Calculated properties

formula; space group; system; measured; functional; remark; result
ZrSeTe; P3m1; -; -; LDA; -; mean atomic volume 26 A^3/atom
InGa2P3; I-4m2; -; -; HSE06@PBE; -; calculated direct band gap 1.949 eV
Co2P; Fm-3m; -; -; LDA; -; "elastic stiffness c44 93.31 GPa; ν_VRH 0.305; polycrystalline longitudinal sound velocity 7.467 km s⁻¹; shear sound speed (polycrystalline) 3.954 km s⁻¹; θ_D from elastic constants 595.1 K"
ordered W0.5Mo0.5O3; Pmma; -; -; r²SCAN; -; calculated energy band gap 0.5 eV
Co2NI; P-4m2; -; -; PBE; -; elastic stiffness c44 -8.95 GPa
FeCoNi; I4mm; at 12 gigapascals; -; MEAM (force field); -; mean atomic volume 11 A^3/atom
orthorhombic perovskite BaTiO3; -; biaxial ε_∥ = -4.5%, (010) plane; -; rigid-ion Morse (force field); doubtful; "ΔE vs. the undeformed cell 61.89 meV per atom; ⟨σ_∥⟩ (tension positive) -18.39 GPa"
NbMo3C2N2; P3m1; uniaxially strained by +1.6% along [11-20], zero transverse strain; -; PBEsol; -; "average DOS within approximately ±0.2 eV of the Fermi level 0.346 states/eV per atom; ΔE vs. the undeformed cell 4.877 meV per atom; stress along the uniaxial loading direction (positive for tension) 9.553 GPa"
Al3O4; Imma; -; -; MACE-MPA-0 (machine-learned potential); doubtful: it relaxed to a cell whose proportions differ from the given one's by over 8%; "isotropic shear modulus μ (Hill approximation) 51.05 GPa; Hill-averaged Young's modulus 138.8 GPa; ν_VRH 0.360; polycrystalline longitudinal sound velocity 8.085 km s⁻¹; shear sound speed (polycrystalline) 3.783 km s⁻¹; θ_D from elastic constants 595.8 K"
CrMoN2; P-3m1; biaxial ε_∥ = +3%, (0001) plane; -; PBE; doubtful; mean atomic volume 10 A^3/atom
ordered Mo0.25W0.75S0.5Se1.5; -; atomically thin sheet; -; r2SCAN+rVV10; -; hole conductivity effective mass (directional harmonic mean) 0.471 m0
RuTaO4; Cmmm; at 5 GPa; -; PBEsol; -; magnetic moment 0.0 μ_B/atom
ordered Sn0.2Si0.8C; P3m1; uniaxially strained by -3% along [1-100], zero transverse strain; -; PBE; -; "hole conductivity effective mass (directional harmonic mean) 0.595 m0; ΔE vs. the undeformed cell 14.28 meV per atom; stress along the uniaxial loading direction (positive for tension) -13.11 GPa"
NaMgSb; P4/nmm; -; a = 4.653 Å; PBE; -; "ρ_calc 3.361 g/cm³; average distance from each atom to its closest neighbor 3.010 Å; unit-cell edge length a 4.657 Å; c lattice constant 7.703 Å; avg. NN distance at the Na site (9 neighbors) 3.486 Å"
MgCdHgS3; P3m1; -; -; PBEsol; -; bulk modulus B 60 GPa
ordered ZnSe0.5Te0.5; P-4m2; -; -; RPBE; -; mean atomic volume 27 A^3/atom
LaSnScTiO6; F-43m; -; -; PBE; -; calculated energy band gap 2.4 eV
ordered Ge0.4Si0.6; C2/m; biaxial ε_∥ = +1%, (001) plane; -; r²SCAN; -; calculated energy band gap 0.6 eV
Sn6SiC5; Cm; at 6 gigapascals; -; PBEsol; -; average DOS within approximately ±0.4 eV of the Fermi level 0.258 states/eV per atom
TiLi2Al; Fm-3m; -; -; r²SCAN; -; "average DOS within approximately ±0.2 eV of the Fermi level 0.557 states/eV per atom; Fermi-surface average of v_F 3.499 10⁵ m/s"
Ba3NBi; P63/mmc; -; -; PBE; -; lowest q = 0 optical phonon frequency ν_opt (minus sign if imaginary) 24.97 cm-1
TiNbN2; P4/mmm; biaxial ε_∥ = -1.5%, (001) plane; -; PBE; -; "unit-cell edge length a 3.028 Å; c lattice constant 4.356 Å; ρ_calc 7.018 g/cm³; average distance from each atom to its closest neighbor 2.141 Å; minimum first-shell distance around Ti 2.141 Å; distance from Ti to its farthest first-shell neighbor 2.178 Å"
PbMgSSe; Pmm2; -; -; PBE; -; formation energy from the elements -0.8 eV/atom
γ-TiCu; -; -; volume 14.22 Å³/atom (diffraction); EAM (force field); -; mean atomic volume 15 A^3/atom